Simulation summary

We ran N12-SX on Sc2MnS4 [I4_1/amd, #141] (remark: not the ground state) and found that its theoretical widest gap near the Fermi level is 1.563 eV, its theoretical gap between filled and empty levels is 1.563 eV and its largest spin moment on one atom is 4.274 μB. In experiments on Sc2MnS4 (cubic spinel, Fd-3m), the ordered moment is 5.27 μB (single crystal, for Mn, 1.38 K, single-crystal neutron diffraction refinement).